r²SCAN gives NbMoCN (P3m1) a formation energy of -0.50 eV per atom. PET-OMat-S (machine-learned potential) gives SrLi (Pm-3m) a formation energy of 0.03 eV per atom. Experimentally, CuZn (Pm-3m) has a formation enthalpy of -23.45 kJ/mol (β′, 298 K). revTPSS gives beta-brass (CuZn) a formation energy of -0.11 eV per atom. PET-OMat-S (machine-learned potential) predicts that NbWSi4 (Cmmm) has a formation energy of -0.39 eV per atom. Experiment gives Pt2Al3 (P-3m1) a formation enthalpy of -475 kJ/mol (quoted from the de Boer and Pretorius compilations). PET-OMAD-S (machine-learned potential) predicts that Pt2Al3 (P-3m1) has a formation energy of -0.98 eV per atom. PBEsol predicts that Ag2Ga3 (P-3m1) has a formation energy of 0.05 eV per atom. PBEsol predicts that Ta2WCN2 (P-6m2) has a formation energy of -0.76 eV per atom. Experimentally, FeS2 (Pa-3) has a formation enthalpy of -42.6 kcal/mol (pyrite, 298 K). LDA predicts that pyrite FeS2 (Pa-3) has a formation energy of -0.92 eV per atom.